## Bi1 O1 Sc2 (P4/nmm)
r²SCAN+rVV10 results
volume: 18.5 Å³ per atom

## N1 Sc3 Zn3 (Fd-3m)
r²SCAN, with independent particles results
film's extinction coefficient k at 365 nm: 2.11
film's refractive index n at 365 nm: 2.56

## CrTaO4 (I41md)
r²SCAN+U results
calculated band gap: 2.64 eV
measured: CrTaO4 (alloy, P42/mnm): band gap = 2.82 eV (UV-vis diffuse reflectance)

## Ho3 Pt4 (R-3)
r²SCAN results
shear modulus: 34 GPa
Young's modulus: 93 GPa

## CuAu-ordered In<sub>0.5</sub>Ga<sub>0.5</sub>Sb (P-4m2)
r²SCAN results
transmittance of daylight through a film 200 nm thick: 0.00 %
plasmonic quality −ε1/ε2 at 555 nm: 0.00
reflectance at 555 nm: 41 %
contrast of the reflectance between polarisations at 555 nm: 0 points

## Ni1 Pr1 Zn1 (P-62m)
r²SCAN results
density: 7.62 g/cm³
energy above competing phases: 10 meV/atom
states at Fermi level: 0.66 per eV per atom

## ordered Sn<sub>0.25</sub>Ge<sub>0.5</sub>Si<sub>0.25</sub> (I-42d)
strained cells' stresses (r²SCAN) results
longitudinal modulus, as AMSET was given it: 133 GPa

## LaCrOSe2 (Pnma)
HSE results
calculated band gap: 1.28 eV

## Ca1 Cu3 Mn2 O12 Ru2 (Pn-3)
r²SCAN results
volume: 9.8 Å³ per atom

## Ag2 Ba3 (R-3)
r²SCAN+rVV10 results
shear modulus: 7 GPa
Young's modulus: 18 GPa

## C3 N1 Zr4 (R-3m)
r²SCAN results
shear modulus: 181 GPa
Young's modulus: 432 GPa

## β-Ca2SiO4 (P21/c)
r²SCAN results
Debye mean of the sound speeds: 4.56 km/s
highest sound speed in any direction: 8.33 km/s
lowest sound speed in any direction: 3.38 km/s
acoustic impedance of a polycrystal: 24.8 MRayl
least lattice thermal conductivity at 300 K by Cahill's model: 1.29 W/(m K)

## Ge1 H1 La1 (Cmcm)
r²SCAN results
bulk modulus: 71 GPa

## Ca6 O8 Sn1 (Fm-3m)
r²SCAN results
volume: 14.4 Å³ per atom

## Na2Sb4O11 (R-3c)
Boltzmann equation in r²SCAN results
share of the lattice thermal conductivity that is tunnelling between modes at 300 K by the Boltzmann equation in r2SCAN: 14.28 %
ratio of the lattice thermal conductivity in r2SCAN at 300 K in the best direction to that in the worst: 1.48
lattice thermal conductivity in r2SCAN at 300 K in the worst direction: 3.39 W/(m K)
mean width of the phonons, as a share of their frequency, in r2SCAN at 300 K: 2.3 %
mean lattice thermal conductivity at 300 K by the Boltzmann equation in r2SCAN: 3.93 W/(m K)

## V3Te2 (I4/mmm), (001) surface
r²SCAN+rVV10 results
work function: 4.04 eV